GeZr3C3Sn in Amm2 was studied in OFR2, where its computed band gap equals 0.00 eV.
BaAl2H2 in P-3m1 was studied in HSEsol, where its computed band gap equals 0.00 eV.
Within PBEsol0, calcium oxide (biaxially strained by -2% in the (110) plane) is found to have a computed band gap of 5.86 eV. Experimentally, unstrained CaO (Fm-3m) has a band gap of 7.0 eV.
CrB-type NbB in Cmcm was studied in HSE06, where its computed band gap equals 0.00 eV. Experiment gives it a band gap of 0 eV (a metal, no gap).
Within HSE06, strontium carbonate in C2/m is found to have a computed band gap of 6.15 eV.
Within r²SCAN, ordered W0.8Mo0.2 in Fmmm is found to have a computed band gap of 0.00 eV.
Zr3FeRh2 in P4/mmm was studied in vdW-DF2, where its computed band gap equals 0.00 eV.
TlSbF4 in C2 (biaxially strained by -1% in the (001) plane) was studied in r²SCAN, where its computed band gap equals 4.42 eV.